Computed values

crystal & space group & case & functional & remark & result & experimental value \\
\hline
powellite (calcium molybdate) & - & (101) surface, slab thickness = 4.7 Å & vdW-DF2 & - & computed min. direct gap 4.562 eV & bulk CaMoO4 (I41/a): band gap 4.76 eV (single crystal, optical absorption edge) \\
tetragonal IrCoNi₄Al₆ & I4mm & neutral Co on the Ni site (Co_Ni) (site 1 of 4), 24 atoms per supercell, pure elements as reference & HSE06 & doubtful: it includes the strain energy of another functional's geometry & defect formation enthalpy ΔH_f -0.89 eV & - \\
B2 TiRu & Pm-3m & Sc substituting for Ru, 12.5% Sc & r2SCAN & - & density of electronic states g(E) within roughly 0.4 eV on either side of the Fermi level 0.579 states/eV per atom & - \\
rhombohedral Pb₂Cd₂SnSe₅ & R-3m & (010) surface, slab thickness = 8.4 Å & LDA & - & ionization potential (IP) 4.95 eV & - \\
tetragonal MnCo₄Ge₆ & I-42m & Sn incorporated on the Ge sublattice (Sn_Ge) (4-fold site), 1 in every 18 substituted & PBEsol & - & density of electronic states g(E) within roughly 0.4 eV on either side of the Fermi level 0.433 states/eV per atom; degree of spin polarisation around E_F -18.25 %; total spin magnetic moment of the cell 13.75 μ_B; largest single-site spin moment (m_max) 4.012 μ_B & - \\
orthorhombic calcium tin oxide & Cmcm & (110) surface, slab thickness = 12.0 Å & HSEsol & - & electron affinity χ 3.49 eV & - \\
tetragonal Ti₄Ru₅Al & P4/mmm & Hf incorporated on the Ti sublattice (Hf_Ti) (14-fold site), 25% Hf doping & r2SCAN & - & density of electronic states g(E) within roughly 0.4 eV on either side of the Fermi level 0.262 states/eV per atom & - \\
monoclinic thallium(I) carbonate & C2/m & (001) surface, slab thickness = 12.8 Å & r2SCAN & - & ionization potential (IP) 5.76 eV & - \\